Simulation summary

rSCAN predicts that RbK5P2 in P3m1 has a calculated lowest direct band-gap energy E_dir of 0.525 eV.
HSE06 hybrid DFT predicts that RbSrSb in P4/nmm has a calculated lowest direct band-gap energy E_dir of 1.848 eV.
r2SCANh gives Li2NbAsO6 in R-3 a calculated lowest direct band-gap energy E_dir of 4.567 eV.
MS1 gives Fr₂KYCl₆ in #225 a calculated lowest direct band-gap energy E_dir of 5.808 eV.
DFT-LDA gives YBi₃O₄Se₂ in #38 ((001)-plane biaxial strain: -0.5%) a calculated lowest direct band-gap energy E_dir of 1.801 eV.
DD-RSH-CAM predicts that ZrSn₂S₄Se₂ in #156 has a calculated lowest direct band-gap energy E_dir of 2.181 eV.
ωB97X predicts that krypton (Kr) in #194 (3 GPa) has a calculated lowest direct band-gap energy E_dir of 13.34 eV. Measurements on Kr (solid, Fm-3m) at ambient pressure find a band gap of 11.6 eV (single crystal).
HSE06 hybrid DFT gives GaVO4 in I41/amd (at 6 GPa) a calculated lowest direct band-gap energy E_dir of 4.384 eV.
HSE06 hybrid DFT predicts that cobalt sulfoantimonide (CoSbS) in #198 has a calculated lowest direct band-gap energy E_dir of 1.577 eV. Experiment gives CoSbS (Pbca) a band gap of 0.69 eV (thermal gap from high-temperature resistivity, Arrhenius fit of resistivity).
HSE06 hybrid DFT predicts that BN in Fmm2 (+2% biaxial strain in the (010) plane, other dimensions held) has a calculated lowest direct band-gap energy E_dir of 5.733 eV. When BN (hexagonal (h-BN), P63/mmc) is measured, the smallest direct gap is 6.45 eV (film, doped, 300 K, photocurrent excitation spectroscopy).
HSE06 hybrid DFT predicts that CdSb₂ in #98 has a calculated lowest direct band-gap energy E_dir of 0.754 eV.
HISS+SOC gives HgCd₂ZnTe₄ in #82 a calculated lowest direct band-gap energy E_dir of 1.215 eV.